Calculated properties

Task: estimate the r²SCAN result for triclinic AuCu3F8 (P-1).
Answer: shear modulus 14.1 GPa, E 35.9 GPa, Poisson's ratio 0.28, mass per unit volume 5.58 g/cm³, inverse volume compressibility 16.8 GPa and elastic anisotropy index Aᵁ 6.2

Q: What does r²SCAN give for tetragonal ordered Hf0.75Zr0.25Zn (P4/mmm)?
A: The shear modulus is 55.3 GPa, the E is 144 GPa, the Poisson's ratio is 0.30, the mass per unit volume is 10.4 g/cm³, the inverse volume compressibility is 123 GPa and the elastic anisotropy index Aᵁ is 1.7.

Task: estimate the r²SCAN result for hexagonal CaMgZn (P-62m).
Answer: shear modulus 17.8 GPa, E 46.1 GPa, Poisson's ratio 0.30, mass per unit volume 2.94 g/cm³, inverse volume compressibility 38.1 GPa and elastic anisotropy index Aᵁ 2.5

Q: What does r2SCAN+U give for NaMoO(P2O7) (P212121)?
A: The shear modulus is 23.9 GPa, the E is 58.0 GPa, the Poisson's ratio is 0.21, the mass per unit volume is 3.30 g/cm³, the inverse volume compressibility is 27.3 GPa and the elastic anisotropy index Aᵁ is 2.8.

Task: estimate the r²SCAN result for orthorhombic MgO4Se (Pnma).
Answer: shear modulus 42.8 GPa, E 106 GPa, Poisson's ratio 0.23, mass per unit volume 3.73 g/cm³, inverse volume compressibility 62.1 GPa and elastic anisotropy index Aᵁ 0.30

Task: estimate the r²SCAN result for orthorhombic La4Sn8Zn (Pmm2).
Answer: shear modulus 32.9 GPa, E 82.6 GPa, Poisson's ratio 0.25, mass per unit volume 6.96 g/cm³, inverse volume compressibility 55.0 GPa and elastic anisotropy index Aᵁ 0.60

Q: What does r²SCAN give for monoclinic Li6O7Zr2 (C2/c)?
A: The shear modulus is 71.2 GPa, the E is 178 GPa, the Poisson's ratio is 0.25, the mass per unit volume is 3.57 g/cm³, the inverse volume compressibility is 117 GPa and the elastic anisotropy index Aᵁ is 0.08.

Task: estimate the r²SCAN result for tetragonal Au2CaSc (P4/mmm).
Answer: shear modulus 28.4 GPa, E 75.8 GPa, Poisson's ratio 0.34, mass per unit volume 9.30 g/cm³, inverse volume compressibility 77.4 GPa and elastic anisotropy index Aᵁ 0.12

Q: What does r²SCAN give for orthorhombic P4TeY5 (Immm)?
A: The shear modulus is 58.9 GPa, the E is 144 GPa, the Poisson's ratio is 0.22, the mass per unit volume is 4.79 g/cm³, the inverse volume compressibility is 84.9 GPa and the elastic anisotropy index Aᵁ is 0.49.

Experimentally, CuInSe2 (I-42d) has a shear modulus of 21.81 GPa (polycrystal, 295 K, from pulse-echo speeds of sound), a Poisson's ratio of 0.35 (polycrystal, 295 K, from pulse-echo speeds of sound) and a bulk modulus of 75 GPa. Experimentally, CuInSe2 (chalcopyrite, I-42d) has a Young's modulus of 68.8 GPa (ultrasound) and a density of 5.65 g/cm³.
Task: estimate the r2SCAN+rVV10 result for trigonal CuInSe2 (P3m1).
Answer: shear modulus 18.2 GPa, E 49.7 GPa, Poisson's ratio 0.36, mass per unit volume 5.76 g/cm³, inverse volume compressibility 60.2 GPa and elastic anisotropy index Aᵁ 0.92

In experiments on Be (P63/mmc), the shear modulus is 147 GPa, the Young's modulus is 303 GPa (298 K), the Poisson's ratio is 0.032 (polycrystal, 295 K), the density is 1.84 g/cm³ (α, hexagonal) and the bulk modulus is 116 GPa.
Task: estimate the r²SCAN result for Be (P63/mmc).
Answer: shear modulus 168 GPa, E 348 GPa, Poisson's ratio 0.04, mass per unit volume 1.89 g/cm³, inverse volume compressibility 125 GPa and elastic anisotropy index Aᵁ 0.05

In experiments on B3Re7 (P63mc), the density is 18.629 g/cm³ (X-ray) and the bulk modulus is 391 GPa (synchrotron X-ray diffraction under pressure).
Q: What does r²SCAN give for hexagonal B3Re7 (P63mc)?
A: The shear modulus is 155 GPa, the E is 410 GPa, the Poisson's ratio is 0.32, the mass per unit volume is 18.6 g/cm³, the inverse volume compressibility is 389 GPa and the elastic anisotropy index Aᵁ is 0.04.

Q: What does r2SCAN+rVV10 give for orthorhombic Bi5Ca2Sn (Cmmm)?
A: The shear modulus is 9.0 GPa, the E is 25.5 GPa, the Poisson's ratio is 0.42, the mass per unit volume is 8.73 g/cm³, the inverse volume compressibility is 50.7 GPa and the elastic anisotropy index Aᵁ is 3.7.

Task: estimate the r²SCAN result for monoclinic Al4O7Zn (C2/c).
Answer: shear modulus 51.4 GPa, E 138 GPa, Poisson's ratio 0.34, mass per unit volume 3.48 g/cm³, inverse volume compressibility 141 GPa and elastic anisotropy index Aᵁ 2.4

Task: estimate the r²SCAN result for monoclinic AlLa2Sn (P21/m).
Answer: shear modulus 34.2 GPa, E 85.0 GPa, Poisson's ratio 0.24, mass per unit volume 5.65 g/cm³, inverse volume compressibility 55.3 GPa and elastic anisotropy index Aᵁ 0.58

Task: estimate the r2SCAN+rVV10 result for C9H10O4 (P-1).
Answer: shear modulus 7.3 GPa, E 19.0 GPa, Poisson's ratio 0.30, mass per unit volume 1.55 g/cm³, inverse volume compressibility 14.4 GPa and elastic anisotropy index Aᵁ 4.3

Task: estimate the r²SCAN result for monoclinic AlNbO4 (P2/c).
Answer: shear modulus 94.6 GPa, E 248 GPa, Poisson's ratio 0.31, mass per unit volume 5.07 g/cm³, inverse volume compressibility 211 GPa and elastic anisotropy index Aᵁ 0.58

Q: What does r²SCAN give for orthorhombic In4IrNiSc2 (Amm2)?
A: The shear modulus is 33.7 GPa, the E is 91.3 GPa, the Poisson's ratio is 0.35, the mass per unit volume is 8.43 g/cm³, the inverse volume compressibility is 104 GPa and the elastic anisotropy index Aᵁ is 3.0.

Task: estimate the r²SCAN result for VPd2Cu (I4/mmm).
Answer: shear modulus 78.7 GPa, E 205 GPa, Poisson's ratio 0.30, mass per unit volume 9.87 g/cm³, inverse volume compressibility 173 GPa and elastic anisotropy index Aᵁ 0.98

Task: estimate the r²SCAN result for trigonal C2CrGa2Ti3 (P3m1).
Answer: shear modulus 117 GPa, E 277 GPa, Poisson's ratio 0.18, mass per unit volume 5.71 g/cm³, inverse volume compressibility 145 GPa and elastic anisotropy index Aᵁ 0.01

Task: estimate the r²SCAN result for tetragonal Ir3PdSc4 (P4/mmm).
Answer: shear modulus 48.6 GPa, E 133 GPa, Poisson's ratio 0.37, mass per unit volume 10.6 g/cm³, inverse volume compressibility 164 GPa and elastic anisotropy index Aᵁ 2.2

As measured, Al3ClNa4O12Si3 (P-43n) has a density of 2.3 g/cm³ (sodalite, calculated from X-ray cell) and a bulk modulus of 49 GPa (sodalite).
Task: estimate the r²SCAN result for sodalite (Al3ClNa4O12Si3).
Answer: shear modulus 30.6 GPa, E 78.3 GPa, Poisson's ratio 0.28, mass per unit volume 2.31 g/cm³, inverse volume compressibility 59.1 GPa and elastic anisotropy index Aᵁ 0.16

Q: What does r²SCAN give for Ca2GeAs2 (P21/c)?
A: The shear modulus is 29.0 GPa, the E is 72.2 GPa, the Poisson's ratio is 0.24, the mass per unit volume is 4.12 g/cm³, the inverse volume compressibility is 47.0 GPa and the elastic anisotropy index Aᵁ is 0.60.

Task: estimate the r2SCAN+rVV10 result for monoclinic Tl2(C2H2O4)(C2O4) (P21/c).
Answer: shear modulus 13.2 GPa, E 34.4 GPa, Poisson's ratio 0.30, mass per unit volume 4.96 g/cm³, inverse volume compressibility 27.7 GPa and elastic anisotropy index Aᵁ 1.3

Task: estimate the r²SCAN result for tetragonal Al4Ba2GaZn3 (P-4m2).
Answer: shear modulus 36.7 GPa, E 89.7 GPa, Poisson's ratio 0.22, mass per unit volume 4.80 g/cm³, inverse volume compressibility 53.9 GPa and elastic anisotropy index Aᵁ 0.33

Task: estimate the r²SCAN result for cubic CoHfIrMg (F-43m).
Answer: shear modulus 71.3 GPa, E 185 GPa, Poisson's ratio 0.30, mass per unit volume 12.2 g/cm³, inverse volume compressibility 154 GPa and elastic anisotropy index Aᵁ 0.26

Q: What does r²SCAN give for Ti5Co4Ni (P4/mmm)?
A: The shear modulus is 78.1 GPa, the E is 202 GPa, the Poisson's ratio is 0.29, the mass per unit volume is 6.64 g/cm³, the inverse volume compressibility is 162 GPa and the elastic anisotropy index Aᵁ is 0.01.

Task: estimate the r2SCAN+rVV10 result for Y4BiSb2As (P2/m).
Answer: shear modulus 43.1 GPa, E 107 GPa, Poisson's ratio 0.24, mass per unit volume 6.40 g/cm³, inverse volume compressibility 68.0 GPa and elastic anisotropy index Aᵁ 0.94

Task: estimate the r²SCAN result for BaGaAl (P-6m2).
Answer: shear modulus 28.2 GPa, E 68.5 GPa, Poisson's ratio 0.22, mass per unit volume 4.34 g/cm³, inverse volume compressibility 39.4 GPa and elastic anisotropy index Aᵁ 0.11

Q: What does r²SCAN give for trigonal AlCu4Hf2Zn (P-3m1)?
A: The shear modulus is 71.0 GPa, the E is 183 GPa, the Poisson's ratio is 0.29, the mass per unit volume is 9.82 g/cm³, the inverse volume compressibility is 144 GPa and the elastic anisotropy index Aᵁ is 0.07.

Task: estimate the r²SCAN result for La6RuRh2Pd (R3).
Answer: shear modulus 15.7 GPa, E 42.4 GPa, Poisson's ratio 0.35, mass per unit volume 6.96 g/cm³, inverse volume compressibility 46.7 GPa and elastic anisotropy index Aᵁ 0.19

Q: What does r²SCAN give for rhombohedral As6BaO24Zr4 (R-3)?
A: The shear modulus is 36.5 GPa, the E is 87.1 GPa, the Poisson's ratio is 0.19, the mass per unit volume is 3.90 g/cm³, the inverse volume compressibility is 42.9 GPa and the elastic anisotropy index Aᵁ is 1.1.